Simulation summary

According to PBE, Zn$_2$Sc$_3$GaO$_8$ (No. 166) has a ΔE$_f$ of -2.59 eV/atom.

According to HSE06@PBE, a freestanding sheet of PbGeS$_3$ (No. 14) (1 layer) has an ionization energy of 6.45 eV.

At the PBE+D3(BJ) level, Ga4TeSe3 (P3m1) shows a length of lattice vector a of 3.856 Å and a lattice constant c of 16.12 Å.

As measured, AlSb (F-43m) has a volume of 28.86 Å³/atom (diffraction). According to PBE+D3(BJ), cubic aluminum antimonide has a cell volume per atom of 29.0 Å3/atom.

According to PBEsol, InScAl2O6 (Cm) (remark: doubtful: it relaxed to a cell whose proportions differ from the given one's by over 8%) has a harmonic mean of the directional hole effective masses of 2.234 m₀.

At the LDA (VWN) level, a (0001) thin film of Ir$_2$Ni (about 13 Å thick ({111} on the underlying cubic axes), with Pd for the outermost Ir) shows a magnetic moment per atom of 0.14 μB per atom.

At the optB86b-vdW level, the (11$\bar{2}$0) surface plane of silver tantalate (No. 167) (11.0 Å film) shows a computed band-gap energy of 1.92 eV.

According to B3LYP, Te substituting for Se (site 1 of 3) in nevskite (BiSe) (P-3m1) (1 in 18) has a computed widest band gap in the vicinity of the Fermi level of 0.500 eV and a computed electronic gap between occupied and empty levels of 0.500 eV.

At the SCAN level, a neutral Al-on-In antisite defect (site 3 of 4) in In$_4$AlAsP$_4$ (No. 8) (30-atom cell, from the pure elements) (remark: doubtful: it includes the strain energy of another functional's geometry) shows a ΔE$_f$ of -0.69 eV.

According to PBE, the (110) surface plane of B1 lead selenide (17.6 Å film) has a mean nearest-neighbor separation of 2.920 Å, a slab thickness between the outermost nuclei of 15.44 Å and a shortest interatomic contact of 2.887 Å.

In experiments on AlN (P63mc), the ionisation energy is 9.5 eV (air-exposed epitaxial film, unchanged after sputter and anneal, synchrotron ARUPS). At the HSE06@PBE level, the (110) surface plane of 3C-aluminum nitride (18.6 Å film) shows an ionization energy of 6.63 eV.

At the PBE level, the (100) surface plane of RuPtO$_4$ (No. 65) (6.4 Å film) shows a mean nearest-neighbor separation of 1.960 Å, a slab thickness between the outermost nuclei of 5.824 Å and a shortest interatomic contact of 1.876 Å.

According to PBE, B$_3$N$_2$As (No. 12) has a ΔE$_f$ of -0.42 eV/atom.

As measured, ZnRh2O4 (Fd-3m) has a = 8.505 Å (cubic spinel, 300 K, powder X-ray diffraction). According to r²SCAN, ZnRh2O4 (Fd-3m) has a length of lattice vector a of 8.533 Å, a mass per unit volume of 7.165 g/cc, a mean nearest-neighbor separation of 2.011 Å and an average nearest-neighbor distance around Zn (CN = 4) of 1.994 Å.

According to r²SCAN, a neutral H vacancy (site 1 of 2) in LiH2N (C2) (32-atom cell, from the pure elements) (remark: doubtful: it includes the strain energy of another functional's geometry) has a ΔE$_f$ of 2.30 eV.

At the PBEsol level, Si$_2$GeC (No. 8) shows a cell volume per atom of 14.9 Å3/atom.

According to PBEsol, Hf$_3$C$_2$N (No. 139) (remark: without LO-TO splitting) has a highest Γ-point phonon frequency of 635 cm^-1.

According to PBE, the (100) surface of Co2NiSi6 (I4/mmm) (5.7 Å film) has a mean nearest-neighbor separation of 2.305 Å, a slab thickness between the outermost nuclei of 3.795 Å and a shortest interatomic contact of 2.284 Å.

According to PBE0@PBE, a freestanding sheet of ordered In$_{0.5}$Ga$_{0.5}$S (No. 164) (1 layer) has a computed band-gap energy of 3.56 eV.

At the PBE level, Na2Li2B2O5 (P1) shows an enthalpy of mixing ΔH$_{mix}$ from the C2/c end members Na$_4$B$_2$O$_5$ and Li$_4$B$_2$O$_5$ of 11.53 meV per atom.

According to LDA, the (11$\bar{2}$0) surface plane of InGaAlP$_3$ (No. 156) (4.0 Å film) (remark: doubtful: it includes the strain energy of another functional's geometry) has a surface formation energy of 0.75 J/m^2.

According to PBE+D3, the (110) surface of Cs2RbI3 (I4/mmm) (7.5 Å film) (remark: doubtful: it includes the strain energy of another functional's geometry) has a surface formation energy of 0.14 J/m^2.

According to r²SCAN, P substituting for Te (next to 1 Hg and 3 Zn) in ordered Hg$_{0.5}$Zn$_{0.5}$Te (No. 186) (25% P) has a length of lattice vector a of 4.210 Å, a lattice constant c of 15.02 Å, an average distance from the impurity site to the 4 nearest atoms of 2.452 Å and a relative change in volume per atom of -9.787 %.

Experimentally, WS2 (R3m) has an ionisation energy of 5.74 eV (film, 1 layer). At the HSE06 level, a sheet of WS2 (P63/mmc) (2 layers) shows an ionization energy of 5.70 eV.